Simulation summary

[r2SCAN] Cd3MgS4 (No. 6): average distance from the Cd site to its 4 nearest neighbors = 2.545 Å
[LDA] In2Cd3GeO8 (No. 8), -2% uniaxial strain along [100]: a-axis length = 17.64 Å, b lattice parameter = 3.372 Å, c-axis length = 6.204 Å, density = 6.952 g/cc, ⟨d_NN⟩ = 2.015 Å, minimum first-shell distance around O = 1.766 Å
[SevenNet-l3i5 (machine-learned potential)] InScLa2O6 (No. 225): cell volume per atom = 14.0 Å^3/atom
[revPBE] Bi2As2SeS3Te2, 2D sheet: calculated band gap E_g = 0.85 eV
[PBE] TiZrHf2O8 (No. 25), -1.5% uniaxial strain along [100]: elastic strain energy = 2.425 meV per atom, σ_uniaxial (tensile > 0) = -3.648 GPa
[TPSS] FeCo3 (No. 221): average DOS within approximately ±0.2 eV of the Fermi level = 0.866 states/eV per atom, ⟨v_F⟩ = 3.539 10⁵ m/s, spin polarization P close to the Fermi level = -63.66 %, largest on-site spin moment = 2.594 μB
[AM05] Pd4Y3 (No. 148), +4.5% uniaxial strain along [0001]: average DOS within approximately ±0.4 eV of the Fermi level = 0.536 states/eV per atom
[PBE] Fe2MnGe (No. 166) (remark: doubtful): a-axis length = 4.027 Å, c-axis length = 9.886 Å, density = 8.585 g/cc, ⟨d_NN⟩ = 2.445 Å, minimum first-shell distance around Fe = 2.441 Å, longest Fe bond length in the first coordination shell = 2.886 Å
[PBE] LiPd2Sn (Fm-3m): cell volume per atom = 16.0 Å^3/atom [observed: volume 15.36 Å³/atom (diffraction)]
[LDA] Ni5PdPtMn (No. 47): calculated band gap E_g = 0.00 eV
[PBE] inverse Heusler Mn2CoAl (F-43m) (remark: doubtful): cell volume per atom = 11.8 Å^3/atom
[PBE] kesterite SnHgCu2Se4: calculated band gap E_g = 0.00 eV [observed: SnHgCu2Se4 (tetragonal, I-42m): band gap 0.17 eV]
[PBE] orthorhombic zinc germanium dinitride (No. 33): effective mass of electrons = 0.19 mₑ
[PBE] NiHfAs (No. 62): ΔH_f = -0.79 eV atom⁻¹
[PBE] CoHfSi (No. 216): magnetic moment per atom = 0.27 μB per atom
[MACE-MPA-0 (machine-learned potential)] GaTiSb (No. 43): polycrystalline shear modulus in the Voigt-Reuss-Hill approximation = 44.20 GPa, Young's modulus (Voigt–Reuss–Hill average) = 113.6 GPa
[PBE+D3] AlBNAs (No. 187) (remark: doubtful): m_h* (harmonic average over directions) = 1.078 mₑ
[PBE+D3(BJ)] InB3N3Sb (No. 25), at 4 GPa (remark: doubtful): average DOS within approximately ±0.2 eV of the Fermi level = 0.246 states/eV per atom
[PBEsol] Co6HfGe4Si2 (No. 187): ΔH_f = -0.49 eV atom⁻¹
[PBE] BiTeI (bismuth tellurium iodide), 2D sheet, +0.75% biaxial strain in its plane (remark: without LO-TO splitting): highest-frequency Γ mode without LO–TO splitting = 144 cm⁻¹
[PBEsol+SOC] GaTe, sheet: VBM depth below vacuum = 5.16 eV
[PBEsol] InSrPb2O6 (No. 225): density = 7.423 g/cc, ⟨d_NN⟩ = 2.265 Å, a-axis length = 8.608 Å, average distance from the In site to its 6 nearest neighbors = 2.042 Å
[PET-OMat-S+D3(BJ) (machine-learned potential)] Zr3Si3N8 (R3) (remark: without LO-TO splitting): highest-frequency Γ mode without LO–TO splitting = 903 cm⁻¹
[PET-OMat-S (machine-learned potential)] Ni2PdFe3 (No. 12), +2% biaxial strain in the (001) plane: elastic strain energy = 7.782 meV per atom, mean in-plane stress σ_∥ (positive = tensile) = 5.003 GPa
[SevenNet-l3i5 (machine-learned potential)] Ti2NbSr3O9 (No. 123): cell volume per atom = 12.8 Å^3/atom
[GFN1-xTB (tight binding)] luzonite-type Ga3InAs4, +2.4% biaxial strain in the (001) plane: elastic strain energy = 6.171 meV per atom, mean in-plane stress σ_∥ (positive = tensile) = 1.659 GPa
[AM05] FeMnO2 (No. 141): average DOS within approximately ±0.2 eV of the Fermi level = 0.723 states/eV per atom, spin polarization P close to the Fermi level = -45.87 %, largest on-site spin moment = 4.215 μB
[PBE] MoSnO4F2 (No. 47), at 4 GPa: a-axis length = 3.817 Å, b lattice parameter = 4.090 Å, c-axis length = 7.771 Å, density = 4.335 g/cc, ⟨d_NN⟩ = 1.904 Å, minimum first-shell distance around F = 2.045 Å
[PBE] ZrSiO4 (zirconium(IV) silicate) (No. 216): K_0 = 103 GPa [observed: ZrSiO4 (I41/amd): bulk modulus 224.5 GPa (single crystal, isothermal)]
[PBE] SnCO4 (No. 82), -1.2% biaxial strain in the (001) plane: static ε_r = 7.6
[PBE] Zn6Co2Ir9B5 (No. 25): largest on-site spin moment = 0.230 μB
[PBEsol] SbAl2PAs2 (Cm) (remark: without LO-TO splitting): highest-frequency Γ mode without LO–TO splitting = 446 cm⁻¹